Computed values

monoclinic Ag$_3$AsMg$_2$O$_6$ in Cm, no. 8
functional: r2SCAN meta-GGA
minimum site-exchange energy of two unlike atoms: 0.04 eV

monoclinic AgBa$_2$CsF$_2$Hg$_2$Se$_2$Te$_2$ in Cm, no. 8, (110) surface plane
functional: r2SCAN meta-GGA
surface energy σ: 0.34 J/m2

hexagonal ordered Hf$_{0.75}$Ti$_{0.25}$ in P-6m2, no. 187, slab: large
functional: r2SCAN meta-GGA
remark: −2.82 eV and −2.44 eV on other faces
OH adsorption energy (r2SCAN): -2.90 eV

cubic Ni$_2$SiZn$_3$ in Fd-3m, no. 227
functional: r2SCAN meta-GGA
magnetic moment: 0.00 μB/atom

TaMo5HTe8 in P-1, (001) surface, slab: large
functional: r2SCAN meta-GGA
C adsorption energy (r2SCAN): 3.48 eV

rhombohedral InLiO$_2$ in R-3m, no. 166
functional: HSE06 hybrid DFT
calculated band-gap energy: 4.04 eV
expt.: InLiO2 (tetragonal, I41/amd): band gap = 4.0 eV (powder, UV-vis diffuse reflectance)

In16Sn16O55Se in P-43m
functional: r2SCAN meta-GGA
cell volume per atom: 12.4 Å3/atom

orthorhombic K$_5$(CN$_2$)$_2$(NH$_2$) in Pccn, no. 56
functional: r2SCAN+rVV10
compression modulus: 32 GPa

monoclinic CeO$_3$Tl$_2$ in C2/m, no. 12
functional: r2SCAN meta-GGA
calculated band-gap energy: 1.29 eV

rhombohedral CaFeMoO$_{24}$P$_6$Sb$_2$ in R3, no. 146
functional: r2SCAN+U
shear modulus G: 46 GPa
Young's modulus: 115 GPa

rhombohedral O$_{11}$Tc$_2$Ti$_2$ in R-3m, no. 166
functional: r2SCAN+rVV10
cell volume per atom: 14.8 Å3/atom

monoclinic GaTe in C2/m
functional: r2SCAN meta-GGA
formation enthalpy: -0.44 eV atom⁻¹
expt.: formation enthalpy = -78.8 kJ/mol (298 K, calorimetry)